Crystal	Space group	System	Theory	Remark	Result	experiment
CuAuRb2Se2	No. 12	uniaxial strain ∥ [100]: +2%	hybrid DFT (HSE06)	-	calculated band gap 2.31 eV	-
SnCoF6	No. 148	-	r²SCAN+rVV10	-	mean atomic volume 12.7 Å^3/atom	volume 13.65 Å³/atom (diffraction)
HfLi2CaSrSe5	No. 8	-	MACE-MPA-0+D3(BJ) (machine-learned potential)	-	B_0 51 GPa	-
Ag2PdY3	No. 123	-	DFT (r2SCAN)	-	mean atomic volume 23.0 Å^3/atom	-
ZrS2	No. 166	keeping the ZrSe2 lattice	optB88-vdW	-	lowest q = 0 optical phonon frequency ν_opt (minus sign if imaginary) 124.5 cm⁻¹	-
Sc2O2Se	P-3m1	on the lattice of Sc2O2S	DFT (r2SCAN)	-	calculated band gap 1.65 eV	-
ZnSiN2	No. 160	+2.25% [1-100]/[0001] shear strain	optB88-vdW	-	strain energy E_s 1.278 meV atom⁻¹; tangential stress 1.610 GPa	-
BaGeAs2O8	No. 12	+1% equibiaxial strain in (001)	DFT (r2SCAN)	-	mean atomic volume 14.2 Å^3/atom	-
LaTa2Ru3	P4/mmm	-	DFT (PBEsol)	-	B_0 177 GPa	-
CuZr4Mg	No. 123	-	DFT-LDA	-	D(E) averaged from about 0.2 eV below to about 0.2 eV above E_F 0.718 states/eV per atom	-
RhLaSiN	No. 129	-	r²SCAN-L	-	calculated band gap 0.00 eV	-
Cu3Ir	No. 187	-	mBEEF	doubtful	Fermi velocity averaged over the Fermi surface 5.263 10⁵ m/s	-
Rb2KCsTe2	No. 164	-	DFT (PBEsol)	-	lowest q = 0 optical phonon frequency ν_opt (minus sign if imaginary) 40.43 cm⁻¹; orientationally averaged electronic relative permittivity ε_r,∞ 4.574; directionally averaged long-wavelength refractive index 2.139	-
SnCaAu2S3Te	No. 8	-	DFT (PBEsol)	-	ΔH_f -0.53 eV per atom	-
MnNa3H6	No. 148	-2.4% equibiaxial strain in (11-20)	AM05	-	largest local magnetic moment (spin contribution) 2.116 μ_B	-
PtSrSb	No. 194	-	DFT (r2SCAN)	-	ρ_0 × λ (∥ c) 61.01 10⁻¹⁶ Ω m²	-
BiKO2	No. 15	+1% equibiaxial strain in (010)	DFT (PBEsol)	-	strain energy E_s 1.129 meV atom⁻¹; average of the two in-plane principal stresses (tension taken as positive) 0.958 GPa	-
SnMoW2C4	No. 156	-	HSE12s+SOC	-	D(E) averaged from about 0.2 eV below to about 0.2 eV above E_F 0.272 states/eV per atom	-
RbAsH2	Imm2	-	PBE0	-	lowest q = 0 optical phonon frequency ν_opt (minus sign if imaginary) 60.53 cm⁻¹	-
Zn3Ba2	No. 166	-	DFT (PBEsol)	-	mean atomic volume 31.5 Å^3/atom	-
PdNiVTi5	No. 25	+4.5% equibiaxial strain in (100), other strain components zero	DFT (r2SCAN)	doubtful: two programs disagree under PBEsol	strain energy E_s 60.39 meV atom⁻¹	-
Sr3Ca2Bi2O2	P-4m2	-	DFT (PBEsol)	-	lowest q = 0 optical phonon frequency ν_opt (minus sign if imaginary) -48.64 cm⁻¹	-
AlCu2Zr	No. 194	-	MACE-MPA-0 (machine-learned potential)	-	lowest q = 0 optical phonon frequency ν_opt (minus sign if imaginary) 101.7 cm⁻¹	-
AlGa2NAs2	No. 156	keeping the In2AlNAs2 lattice	DFT-LDA	-	D(E) averaged from about 0.2 eV below to about 0.2 eV above E_F 0.123 states/eV per atom	-
LiCuHgPbTe4	I-4	-	PET-MAD-S 1.6 (machine-learned potential)	-	B_0 33 GPa	-
Cu2CdSiS4	Pc	-	DFT (r2SCAN)	-	lowest q = 0 optical phonon frequency ν_opt (minus sign if imaginary) 55.00 cm⁻¹	-
CdAs2	I4122	-1.5% uniaxial strain along [110]	DFT (r2SCAN)	-	calculated band gap 0.54 eV	unstrained CdAs2 (I4122): band gap 1.0 eV (298 K)
ZrTi3Mo6Cr2	R3m	-	MACE-MPA-0 (machine-learned potential)	-	arithmetic mean of the Voigt and Reuss shear moduli 65.03 GPa; Young's modulus (Voigt–Reuss–Hill average) 174.1 GPa; elastic constant C11 303.2 GPa; elastic constant C12 147.3 GPa; elastic constant C13 121.2 GPa; elastic constant C33 247.4 GPa	-
Ni3S2	No. 155	-	DFT (r2SCAN)	-	crystal density 6.074 g/cc; average nearest-neighbor distance ⟨d_NN⟩ 2.237 Å; a-axis lattice constant 5.677 Å; c lattice constant 7.059 Å; average Ni-site bond length (8 nearest neighbors) 2.370 Å	density 5.82 g/cm³ (heazlewoodite, directly measured, natural mineral), a = 5.746, c = 7.134 Å (heazelwoodite, rhombohedral)
GaInSc2N4	No. 99	-	DFT (PBEsol)	without LO-TO splitting	highest phonon wavenumber at q = 0 (without LO–TO splitting) 681 cm⁻¹	-
AlNi7	No. 139	+0.75% equibiaxial strain in (100)	PET-OMat-S (machine-learned potential)	-	strain energy E_s 0.858 meV atom⁻¹; average of the two in-plane principal stresses (tension taken as positive) 1.636 GPa	-
SiAsS	No. 2	+2.4% strain along the [100] axis, no transverse cell relaxation	DD-r²SCANH	-	calculated band gap 2.20 eV	-